Calculated properties

[DD-r2SCANH] SmZn3P3 in P63/mmc (remark: 4f levels left out): calculated band gap = 0.60 eV
[DFT-HSE06] orthorhombic Ca3Cu12NiSn16O48 in Fmm2: calculated band gap = 3.10 eV
[DD-RSH-CAM with spin-orbit coupling] langasite-type La3Ga5HfO14: calculated band gap = 6.99 eV
[DFT-r2SCAN] N-phase NaNbO3: calculated band gap = 3.32 eV; vs experimental value: NaNbO3 (orthorhombic perovskite, Pbcm): band gap = 3.45 eV
[DFT-r2SCAN] ZrTi2Ni9 in R-3m: calculated band gap = 0.00 eV
[DFT-HSE06] Sm2ZrS5 in Pnma (remark: 4f levels left out): calculated band gap = 1.86 eV
[DFT-r2SCAN] tetragonal Li3MnGa4 in I4/mmm: calculated band gap = 0.00 eV
[an optimally tuned hybrid with spin-orbit coupling] BaLa2ZnO5 in I4/mcm: calculated band gap = 5.17 eV; vs experimental value: optical gap = 4.7 eV (roughly, from a Tauc plot for an indirect gap, at an unstated temperature, by diffuse reflectance, on a powder)
[DFT-r2SCAN] monoclinic Zr3SnO8 in P2: calculated band gap = 4.17 eV
[DFT-HSE06] monoclinic SiSe2 in P2_1/c: calculated band gap = 3.09 eV; vs experimental value: SiSe2 (phase not stated): band gap = 2.4 eV
[HSE06 with spin-orbit coupling] InAsSe in Pnma: calculated band gap = 1.24 eV
[DFT-HSE06] tetragonal ScInS3 in I4_1/amd: calculated band gap = 2.43 eV
[DFT-HSE06] hexagonal KZn(CO3)F in P-6c2: calculated band gap = 6.33 eV
[DFT-HSE06] trigonal LiNbO3: calculated band gap = 5.13 eV; vs experimental value: optical gap = 3.91 eV (UV absorption edge at an absorption coefficient of 20 cm-1)
[DFT-HSE06] tetragonal In2GeS in I-42d: calculated band gap = 0.62 eV
[DFT-HSE06] monoclinic Sr7W4O19 in C2/m: calculated band gap = 4.21 eV
[DD-RSH-CAM] PbFCl-type PrOCl in P4/nmm (remark: 4f levels left out): calculated band gap = 7.09 eV
[DD-r2SCANH with spin-orbit coupling] Ba3ZnNb2O9 in P-3m1: calculated band gap = 5.08 eV
[DFT-r2SCAN] monoclinic Co4RuGa in C2/m: calculated band gap = 0.00 eV
[DD-r2SCANH with spin-orbit coupling] monoclinic Pb4Zr3TiO12 in Pm: calculated band gap = 4.17 eV
[DFT-HSE06] SrGe4O9 in P321: calculated band gap = 5.21 eV
[DFT-HSE06] orthorhombic Ga4O2(BO4)(BO3) in Pmn2_1: calculated band gap = 4.91 eV; vs experimental value: Ga4O2(BO4)(BO3) (C2/m): band gap = 4.46 eV (powder, sol-gel synthesis)
[r2SCAN+rVV10] tetragonal Cd11Zn4ZrTe16 in I-42m: calculated band gap = 0.00 eV
[HSEsol] rhombohedral Sr3Sc4O9 in R3: calculated band gap = 5.11 eV